| Formula | Space group | Case | Functional | Remark | Result | measured |
|---|---|---|---|---|---|---|
| rhombohedral O6 Sc2 Sr1 Ti1 | R3, #146 | - | rigid-ion Morse (force field) | - | elastic constant C<sub>44</sub> 70.33 GPa; Hill-averaged Poisson ratio 0.301; v<sub>L</sub> (polycrystal) 7.735 km s⁻¹; shear sound speed (polycrystalline) 4.126 km s⁻¹; elastic Debye temperature θ<sub>D</sub> 590.9 K | - |
| orthorhombic Ca3 Mn2 O7 | Cmcm, #63 | -3.6% [001] uniaxial strain | MACE-MPA-0+D3(BJ) (machine-learned potential) | - | mean atomic volume 11.2 Å^3/atom | unstrained Ca3 Mn2 O7 (Cmcm): volume 11.21 Å³/atom (diffraction) |
| tetragonal Mg1 Te3 | P-42<sub>1</sub>m, #113 | -1% isotropic strain within the (001) plane | PBEsol | - | total energy per atom referenced to zero strain 1.969 meV atom⁻¹; direction-averaged in-plane stress σ<sub>ip</sub> (positive for tension) -0.966 GPa | - |
| orthorhombic Cd2 S1 Te2 Zn1 | Imm2, #44 | (001)-plane biaxial strain: +2%, cell clamped out of plane | PBE+D3 | - | total energy per atom referenced to zero strain 7.422 meV atom⁻¹; direction-averaged in-plane stress σ<sub>ip</sub> (positive for tension) 1.938 GPa | - |
| orthorhombic Co1 Cu1 | Pmmn, #59 | - | PET-OMat-S (machine-learned potential) | - | mean atomic volume 11.3 Å^3/atom | - |
| rhombohedral As1 F1 Hg2 | R3m, #160 | - | RPBE | - | mean atomic volume 28.3 Å^3/atom | - |
| tetragonal B1 C2 Hf3 | I4/mmm, #139 | under an applied pressure of 16 GPa | PBEsol | - | density of states within about 0.2 eV of the Fermi energy 0.253 states/eV per atom | - |
| orthorhombic Cd1 Mn1 O4 | Imma, #74 | under an applied pressure of 9 GPa | WC | - | density of states within about 0.4 eV of the Fermi energy 0.133 states/eV per atom; spin polarisation in the vicinity of the Fermi level -11.72 %; highest spin moment of any atom 2.561 μB | - |
| monoclinic Cd3 S3 Se1 Zn1 | Pm, #6 | - | PBEsol+D3(BJ) | - | computed smallest direct gap 1.014 eV | - |
| OsSb2 | Pnnm | -2% uniaxial strain along [100] | r2SCAN | - | computed VBM–CBM gap 0.55 eV | unstrained OsSb2 (Pnnm): band gap 0.2 eV |
| tetragonal Al2 Ru1 | I4/mmm, #139 | under an applied pressure of 4 GPa | PBEsol | without LO-TO splitting | highest phonon wavenumber at q = 0 (without LO–TO splitting) 468 1/cm | - |
| monoclinic As2 Ga5 In2 Sb5 | Cm, #8 | -1% isotropic strain within the (100) plane | PBEsol | - | mean atomic volume 28.0 Å^3/atom | - |
| tetragonal hafnium zirconate (HfZrO<sub>4</sub>) | P-4m2, #115 | ε = +3% along [001], all other strain components zero | PBEsol | - | m<sub>e</sub>* 0.91 m_0 | - |
| Ga3TeSeS | - | sheet, +0.75% biaxial strain in its plane | r2SCAN | - | ⟨d<sub>NN</sub>⟩ 2.438 Å; z<sub>max</sub> − z<sub>min</sub> of the atomic positions 5.178 Å; shortest Te nearest-neighbour distance 2.635 Å; first-shell Te bond distance (max.) 2.675 Å | - |
| ZnMg2N2 | P-3m1 | - | PET-OMat-S (machine-learned potential) | - | lowest zone-centre optic mode frequency (negative when imaginary) 81.79 1/cm | - |
| GeGa2Te4 | - | sheet | PBE | - | density of states within about 0.2 eV of the Fermi energy 0.280 states/eV per atom | - |